{"compound": "NaLiCuW2O8", "space_group": "P1", "method": "DFT (PBE)", "remark": "doubtful", "harmonic mean of the directional hole effective masses [m_0]": 1.594, "excess enthalpy over a mechanical mixture of P-1 Li2CuW2O8 and P-1 Na2CuW2O8 [meV per atom]": 7.833}
{"compound": "indium monophosphide (InP)", "method": "DFT (PBEsol)", "harmonic mean of the directional hole effective masses [m_0]": 0.109, "Hill-averaged shear modulus G_H [GPa]": 31.92, "VRH Young's modulus [GPa]": 82.47, "stiffness matrix element C11 [GPa]": 93.03, "stiffness matrix element C12 [GPa]": 52.41, "stiffness matrix element C44 [GPa]": 43.23, "experiment": "hole mass 0.56 m_e (300 K), shear modulus 33 GPa, Young's modulus 92 GPa (zincblende, single crystal, 300 K, any direction within (111) plane, derived from measured elastic constants, ultrasound velocity), C11 101.1 GPa, C12 58 GPa (zincblende), C44 44.2 GPa (zinc-blende, single crystal, 298 K, average of three measurements, ultrasound velocity)"}
{"compound": "CdYRbAs2", "space_group": "Cmc21", "method": "DFT (PBE)", "harmonic mean of the directional hole effective masses [m_0]": 0.432}
{"compound": "ZnCd3Se4", "space_group": "I-42m", "method": "DFT-LDA", "harmonic mean of the directional hole effective masses [m_0]": 0.192}
{"compound": "Al2Ga3PSb2As2", "space_group": "Cm", "method": "DFT (PBEsol)", "harmonic mean of the directional hole effective masses [m_0]": 0.265}
{"compound": "NaKH2SeS", "space_group": "Pm", "method": "mBJ", "harmonic mean of the directional hole effective masses [m_0]": 1.532}
{"compound": "In2GaScO6", "space_group": "R3", "method": "revPBE", "remark": "doubtful", "harmonic mean of the directional hole effective masses [m_0]": 2.000}
{"compound": "SrBa3S6", "space_group": "Imm2", "method": "PBEsol+D3(BJ)", "harmonic mean of the directional hole effective masses [m_0]": 1.046, "max. Γ phonon freq. (computed cell) [cm^-1]": 471.6}
{"compound": "B12AsP", "space_group": "R3m", "method": "DFT (PBEsol)", "remark": "doubtful", "harmonic mean of the directional hole effective masses [m_0]": 0.732}
{"compound": "ZrHfS2Se2", "space_group": "P2/m", "method": "DFT-LDA", "remark": "doubtful: the gap is so narrow that the bands may be inverted", "harmonic mean of the directional hole effective masses [m_0]": 0.447}
{"compound": "M-yttrium orthotantalate", "method": "DFT (PBEsol)", "harmonic mean of the directional hole effective masses [m_0]": 1.875}
{"compound": "InB5N6", "space_group": "Cm", "method": "DFT (PBE)", "remark": "doubtful", "harmonic mean of the directional hole effective masses [m_0]": 1.019}
{"compound": "Al3As2P", "space_group": "Cc", "method": "optB88-vdW", "harmonic mean of the directional hole effective masses [m_0]": 0.288}
{"compound": "BiLi9Sb2", "space_group": "Immm", "method": "DFT (PBEsol)", "harmonic mean of the directional hole effective masses [m_0]": 0.252, "Hill-averaged shear modulus G_H [GPa]": 26.24, "VRH Young's modulus [GPa]": 62.05, "max. Γ phonon freq. (computed cell) [cm^-1]": 400.7, "excess enthalpy over a mechanical mixture of Fm-3m Li3Bi and Fm-3m Li3Sb [meV per atom]": 1.206, "Hill-averaged Poisson ratio": 0.182}
{"compound": "In4NaK3Te8", "space_group": "P422", "method": "r2SCAN meta-GGA", "harmonic mean of the directional hole effective masses [m_0]": 0.604, "excess enthalpy over a mechanical mixture of I4/mcm KInTe2 and I4/mcm NaInTe2 [meV per atom]": 3.022}
{"compound": "In2TeSe", "space_group": "P63mc", "system": "sheet, 1 layer", "method": "LDA+SOC", "harmonic mean of the directional hole effective masses [m_0]": 0.168}
{"compound": "InScN2", "space_group": "P4/mmm", "method": "DFT (PBE)", "remark": "doubtful", "harmonic mean of the directional hole effective masses [m_0]": 0.521}
{"compound": "δ-GaSe", "space_group": "P63mc", "system": "sheet, 3 layers", "method": "PBE+D3(BJ)", "harmonic mean of the directional hole effective masses [m_0]": 1.781}
{"compound": "ZrSiC2", "space_group": "P63mc", "method": "DFT (PBEsol)", "harmonic mean of the directional hole effective masses [m_0]": 0.687}
{"compound": "Al2PAs", "space_group": "R3m", "method": "PBEsol+D3(BJ)", "harmonic mean of the directional hole effective masses [m_0]": 0.275}
{"compound": "Sn2Ge2SSe3", "space_group": "Pm", "system": "2D sheet, 2-layer stack", "method": "rev-vdW-DF2", "harmonic mean of the directional hole effective masses [m_0]": 0.283}
{"compound": "KCs3Br4", "space_group": "Im-3m", "method": "DFT (PBE)", "harmonic mean of the directional hole effective masses [m_0]": 1.778, "Hill-averaged shear modulus G_H [GPa]": 6.83, "VRH Young's modulus [GPa]": 17.43, "max. Γ phonon freq. (computed cell) [cm^-1]": 79.67, "Hill-averaged Poisson ratio": 0.276, "v_L (polycrystal) [km/s]": 2.381}
{"compound": "SnSSe", "space_group": "P3m1", "system": "2D sheet, 4-layer stack", "method": "LAK", "harmonic mean of the directional hole effective masses [m_0]": 0.405}
{"compound": "W2MoS5Te", "space_group": "Cm", "method": "GLLB-SC", "harmonic mean of the directional hole effective masses [m_0]": 0.833}